First-principles data

HSE06 predicts that monoclinic MgSr5S6 (space group C2/m, monoclinic) has a computed bandgap of 3.54 eV. LDA predicts that Rh3Hg2Sb (space group P-3m1) has a computed bandgap of 0.00 eV. optB86b-vdW predicts that tetragonal InCuAg (space group I4mm, tetragonal) has an average volume per atom of 17.0 Å³/atom. r2SCAN gives rhombohedral PtIr (space group R-3m, rhombohedral) a K0 of 325 GPa. In the lab, Ir0.5Pt0.5 (fcc solid solution, Fm-3m) shows a bulk modulus of 321 GPa (300 K, synchrotron XRD in diamond anvil cell).